Calculated properties

## δ-TiH2 in Fm-3m
PBEsol results
remark: without LO-TO splitting
top zone-centre optical mode: 1317 cm⁻¹

## zinc-blende InP in F-43m
PET-OMat-S+D3(BJ) (machine-learned potential) results
remark: without LO-TO splitting
top zone-centre optical mode: 296 cm⁻¹
experimental value: highest zone-centre phonon = 305 cm⁻¹ (zinc blende, single crystal, 300 K, Raman scattering)

## iron monoarsenide (FeAs) in F-43m
PBE results
remark: without LO-TO splitting
top zone-centre optical mode: 320 cm⁻¹

## trigonal tellurium, -4.5% uniaxial strain parallel to [1-100]
PBE+D3(BJ) results
remark: without LO-TO splitting
top zone-centre optical mode: 127 cm⁻¹
experimental value: unstrained Te (hexagonal (trigonal) tellurium, P3121): highest zone-centre phonon = 141.1 cm⁻¹ (Raman)